Simulation summary

According to LDA, Mg2Ga2S2Se3 [P-3m1] has a volume of 21.3 Å³ per atom.

According to LDA, KLiSe [P4/nmm] has a volume of 22.4 Å³ per atom. As measured, it has a volume of 24.62 Å³/atom (diffraction).

At the GGA-PBEsol level, Ti6PtAl [Pm-3] shows a volume of 15.8 Å³ per atom.

At the PET-OMAD-S (machine-learned potential) level, Ag2TlGaSSe3 [P1] shows a volume of 25.4 Å³ per atom.